Simulation summary

CaMnPt6Al3 (P63/mmc) by DFT-PBE -> unit-cell edge length a 8.497 Å, c lattice constant 5.752 Å
Pt4S4Se3Te (P3m1) by PBE+D3(BJ) -> DOS within ~0.4 eV of E_F 0.545 states/eV per atom
BaSrHfZrO6 (F-43m) by DFT-PBEsol -> volume per atom 14 A^3/atom
body-centered cubic Ni by revPBE (remark: doubtful: the cell is unstable against strain in DFT) -> elastic stiffness constant C11 131.7 GPa, elastic stiffness constant C12 200.1 GPa, elastic stiffness constant C44 146.3 GPa
TiSiO4 (F-43m) by AM05 -> volume per atom 21 A^3/atom
WMoS2Se2, sheet, +1.5% biaxial strain in its plane by optB86b-vdW -> conduction band minimum below the vacuum level 4.3 eV
HgGa2S4 (I-4), on the lattice of HgGa2Se4 by GLLB-SC -> calculated bandgap 2.3 eV [expt.: HgGa2S4 (I-4): band gap = 3.0 eV (extrapolated to 0 K, by photoluminescence excitation, on a single crystal)]
Ge4S2SeTe (Pm), (001) plane strained biaxially by +3% by DFT (LDA) -> volume per atom 22 A^3/atom
InGa2AlO6 (Cm) by DFT-PBEsol -> m_e* 0.25 mₑ
Ge7C (P3m1) by PET-OMat-S (machine-learned potential) -> volume per atom 21 A^3/atom
GaAlNP (P3m1) by DFT-PBEsol (remark: doubtful) -> elastic stiffness constant C44 52.49 GPa, ν_H 0.292, Vickers hardness H_V from an empirical formula 8.621 GPa, aggregate compressional wave velocity V_P 7.050 km/s, v_t (polycrystal) 3.820 km/s, θ_D^el 514.2 K
LaScO3 (P3m1) by DFT-PBEsol -> unit-cell edge length a 3.674 Å, c lattice constant 5.777 Å, ρ 5.702 g/cc, average nearest-neighbor distance ⟨d_NN⟩ 2.175 Å [expt.: LaScO3 (perovskite, Pnma): density = 5.786 g/cm³ (from unit-cell volume)]
H2PbFe2As2O10 (C2/m), FM by DFT-r2SCAN (remark: doubtful: it includes the strain energy of another functional's geometry) -> enthalpy of formation -1.4 eV/atom
Cu2CdZrSe4 (I-42m) by SevenNet-l3i5 (machine-learned potential) -> volume per atom 25 A^3/atom
Sc2InGa2N5 (R-3m) by DFT (LDA) -> m_e* 0.35 mₑ
InN, P = 3 GPa by GFN1-xTB (tight binding) -> compression modulus 90 GPa [expt.: InN (wurtzite, P63mc) at ambient pressure: bulk modulus = 144 GPa (X-ray diffraction)]
AlSbFe2O6 (R3) by mBJ -> harmonic mean of the directional hole effective masses 1.349 mₑ, largest local magnetic moment (spin contribution) 3.995 μB
SrBaRu2O6 (Fm-3m), P = 8 GPa by DFT-PBE -> spin polarization near E_F 3.62 %, largest local magnetic moment (spin contribution) 1.125 μB
24R-SiC (R3m), under +2.4% shear between [0001] and [1-100] by MEAM (force field) -> E_strain 2.131 meV per atom, stress in shear 2.756 GPa
CrSBr (Pmmn), alternating spin-up and spin-down (110) planes by rev-vdW-DF2 -> largest local magnetic moment (spin contribution) 2.747 μB, energy relative to the FM-initialized state 45.61 meV per Cr atom [expt.: CrSBr (orthorhombic FeOCl-type, Pmmn): ordered moment = 3.09 μB (for Cr, 1.8 K, neutron powder diffraction)]
In6Se5S, nanosheet, ε = +2% along the shortest lattice translation, zero transverse strain by PBE+D3(BJ) -> m_e* 0.19 mₑ
ordered MgS0.5Se0.5 (R-3m) by MACE-MPA-0 (machine-learned potential) (remark: without LO-TO splitting) -> top zone-centre optical mode 324 cm-1
rutile HfO2, P = 12 GPa by DFT-PBE -> ΔV/V -4.972 %
Sn3GeO4 (Cm) by DFT (LDA) -> calculated bandgap 1.3 eV